crystal, symmetry, case, theory, remark, computed smallest valence-to-conduction band separation at the same k-point [eV], measured
rocksalt ytterbium(II) selenide, -, -, HSEsol, -, 1.27, -
Cs2AgInCl6 double perovskite, Fm-3m, -, HSE, -, 2.62, -
Bi2CdS4, C2/m, -, HSEsol, -, 2.16, -
CuSCN, Pbca, on the r2SCAN structure, r2SCAN0, -, 4.65, "CuSCN (rhombohedral beta-CuSCN, R3m): smallest direct gap 3.84 eV (film, UV-vis absorption)"
yellow indium monochloride, -, on the r2SCAN+rVV10 structure, "G₀W₀@r2SCAN, plus r2SCAN's shift by spin-orbit coupling", -, 3.23, -
Sn2P2S6, Pc, -, MS2, -, 2.37, -
fluorite cadmium(II) fluoride, -, -, BLYP, -, 3.41, smallest direct gap 8.4 eV
Dy2O3 (dysprosium(III) oxide), "Ia-3, cubic", -, rev-vdW-DF2, 4f levels left out, 3.90, band gap 5.0 eV
EuCdGeS4, Ama2, -, revPBE+D3, -, 0.27, band gap 2.5 eV (orthorhombic)
Ba3V2O8 (barium orthovanadate), "R-3m, rhombohedral", -, r2SCAN0, -, 6.80, "band gap 3.8 eV (powder, diffuse reflectance)"
defect chalcopyrite zinc gallium sulfide, "I-4, tetragonal", on the r2SCAN structure, r2SCAN0, -, 4.54, -
monoclinic GeP, C2/m, on the r2SCAN+rVV10 structure, G₀W₀@HSE06, -, 1.52, band gap 0.9 eV
Bi4GeTe7, "P-3m1, trigonal", on the r2SCAN+rVV10 structure, HISS, -, 1.10, "band gap 0.21 eV (powder, temperature dependence of resistivity in the intrinsic region)"
SrMgF4 (strontium magnesium tetrafluoride), "P21, monoclinic", -, PBE0, -, 9.81, -
spinel zinc cobaltite, -, -, B3LYP, -, 4.12, "ZnCo2O4 (Fd-3m): optical gap 2.26 eV (film, optical transmission)"
PbB4O7 (lead tetraborate), "Pmn21, orthorhombic", -, r2SCAN0, -, 7.42, -
rhombohedral caesium germanium chloride, "R3m, rhombohedral", -, HSEsol, -, 2.57, -
RbPSe6, Pca21, -, r2SCAN+D3, -, 2.16, -
B2 caesium iodide, -, -, vdW-DF3-opt2, -, 3.92, band gap 6.2 eV
Rb2CO3, P21/c, -, RPBE, it relaxed far from the starting structure, 3.06, -
KBO2 (potassium metaborate), "R-3c, rhombohedral", -, GGA-PBE, -, 4.12, -
Ba2HgS5, Pnma, -, r²SCAN, -, 1.95, -
Tl2Te, C2/c, -, vdW-DF2, it relaxed far from the starting structure, 0.87, -
rutile titania, -, -, HSEsol, -, 3.43, smallest direct gap 3.2 eV (rutile)